First-principles data

formula & symmetry & system & functional & remark & result & expt. \\
\hline
GeSb$_2$Se$_4$ & - & atomically thin sheet & optB88-vdW & doubtful & electron affinity 4.83 eV & - \\
titanium iridium oxide (TiIrO$_4$) & No. 65 & (0 1 0) facet, d$_{slab}$ = 12.9 Å & PBE & doubtful: it includes the strain energy of another functional's geometry & surface energy 0.87 J/m2 & - \\
rhodium germanide (RhGe) & - & (001) slab, ca. 10 Å thick & PBE & - & lattice constant a 3.357 Å; lattice constant b 5.711 Å; mean distance to the nearest neighbour 2.468 Å; height between the outermost atoms 8.472 Å & - \\
lithium magnesium nitride (LiMgN) & No. 131 & - & HSE06@PBE & - & calculated smallest direct gap 3.294 eV & LiMgN (alloy, Fm-3m): band gap 3.2 eV (photoacoustic spectroscopy) \\
NNbO & No. 109 & - & PBEsol & - & lattice constant a 3.908 Å; lattice constant c 10.21 Å; density 5.237 g/cm³; mean distance to the nearest neighbour 1.934 Å; shortest distance between two atoms 1.921 Å & - \\
Mo$_2$SSe$_2$Te & - & atomically thin sheet & RPBE & - & ionization energy 5.14 eV & - \\
scandium aluminum indium oxide (Sc$_2$AlInO$_6$) & No. 146 & - & PBEsol & - & static dielectric constant 16.0 & - \\
TiAg & P4/nmm & (100) surface, 5.7 Å film & optB86b-vdW & - & work function 3.87 eV & - \\
ordered In$_{0.5}$Ga$_{0.5}$S & No. 187 & Br$_\text{S}$ (next to 3 In), doped with 6.25% bromine & HSE06 & - & calculated gap between filled and empty levels 0.000 eV & - \\
HfTaB2 & P4/mmm & (110) surface, 4.7 Å film & LDA & - & density of states within about 0.2 eV of the Fermi level 0.555 states/eV per atom & - \\
Hg$_2$S$_4$SeZn$_3$ & No. 160 & - & Stillinger-Weber (force field) & - & elastic constant C44 24.34 GPa & - \\
lithium gold sulfide (Li$_3$AuS$_2$) & No. 72 & (0 1 0) facet, d$_{slab}$ = 5.6 Å & HSE06@PBE & - & electron affinity 1.68 eV & - \\
barium selenide (BaSe$_2$) & No. 15 & (0 1 0) facet, d$_{slab}$ = 4.8 Å & PBE & doubtful: it includes the strain energy of another functional's geometry & surface energy 0.46 J/m2 & - \\
PtGa4 & Ccce & (110) surface, 7.6 Å film & PBEsol & doubtful & density of states within about 0.2 eV of the Fermi level 0.398 states/eV per atom & - \\
C40 Si$_2$W & - & (0001) facet, d$_{slab}$ = 11.1 Å & PW91 & - & work function 4.37 eV & Si2W (I4/mmm): work function 4.62 eV \\
ordered K$_{0.5}$Na$_{0.5}$H & - & (110) slab, ~10 Å thick ({100} of the parent cubic lattice), outermost K replaced by Ag & HSE06@PBE & - & electron affinity 2.63 eV & - \\
hafnium tungsten oxide (HfWO$_4$) & No. 4 & (1 0 0) facet, d$_{slab}$ = 5.0 Å & PBE & - & mean distance to the nearest neighbour 1.986 Å; distance between the film's outermost nuclei 4.084 Å; shortest distance between two atoms 1.898 Å & - \\
BCNb$_2$Sc$_2$ & No. 8 & Hf$_\text{Sc}$ (site 3 of 3), doped with 25% hafnium & LDA & - & density of states within about 0.4 eV of the Fermi level 0.567 states/eV per atom & - \\
MoS$_2$Se$_2$W & No. 6 & - & PBE+D3(BJ) & - & lowest optical phonon at the zone centre (negative if imaginary) 122.7 cm⁻¹ & - \\
ZrTa4C5 & R-3m & - & PBE & - & formation energy -0.72 eV/atom & - \\
M'-O$_4$TaY & - & (0 1 0) facet, d$_{slab}$ = 16.3 Å & HSE06@PBE & - & ionization energy 8.84 eV & - \\
Cu-Ru compound CuRu$_3$ & No. 221 & (1 1 1) facet, d$_{slab}$ = 8.6 Å & PBE & - & density of states within about 0.2 eV of the Fermi level 1.502 states/eV per atom; spin polarisation near the Fermi level 8.58 %; largest spin moment on one atom 0.493 μB & - \\
tantalum arsenide (TaAs) & No. 109 & - & r²SCAN+D3(BJ) & - & volume 17.1 Å³/atom & - \\
Bi$_2$GeTe$_4$ & - & atomically thin sheet, +1% in-plane biaxial strain & PW91 & - & ionization energy 5.24 eV & - \\
GaSb$_3$Se$_2$Te$_4$ & No. 8 & atomically thin sheet, layer count 2 & PBE+D3(BJ) & - & cleavage energy 0.45 J/m2 & - \\
β-GaS & No. 194 & atomically thin sheet, layer count 4 & PBE+D3(BJ) & - & electron affinity 3.97 eV & - \\
Ru-Pt-Ni-Al compound Ru$_2$Pt$_2$NiAl$_5$ & No. 99 & - & PBE & - & lattice constant a 3.076 Å; lattice constant c 14.53 Å; density 9.494 g/cm³; mean distance to the nearest neighbour 2.573 Å; shortest distance between two atoms 2.513 Å & - \\
AsIn$_3$P$_2$ & No. 156 & - & r²SCAN & - & lattice constant a 4.223 Å; lattice constant c 10.35 Å; density 5.000 g/cm³; mean distance to the nearest neighbour 2.571 Å; shortest distance between two atoms 2.558 Å & - \\
Al$_{10}$As$_2$P$_3$Sb$_5$ & No. 6 & - & PBEsol & - & density 3.722 g/cm³; mean distance to the nearest neighbour 2.475 Å; lattice constant a 7.162 Å; lattice constant b 4.147 Å; lattice constant c 17.01 Å; β of the conventional cell 98.00 ° & - \\
indium nitride (InN) & No. 36 & O$_\text{N}$, doped at 1 in 16, biaxially strained by -2.25% in the (11-20) plane & PBEsol & - & lattice constant a 3.616 Å; lattice constant b 5.992 Å; lattice constant c 5.588 Å; mean distance from the doped site to its 4 nearest neighbours 2.203 Å; change in volume per atom 0.405 % & - \\
MoS$_2$Se$_2$Ta & No. 187 & Se$_\text{Ta}^{0}$, 24-atom host supercell, chemical potentials taken from the elemental phases & PET-OMAD-S (machine-learned potential) & doubtful: it includes the strain energy of another functional's geometry & formation energy 4.85 eV & - \\
CNV$_2$ & No. 123 & (1 1 0) facet, d$_{slab}$ = 6.2 Å & LDA & - & surface energy 1.73 J/m2 & - \\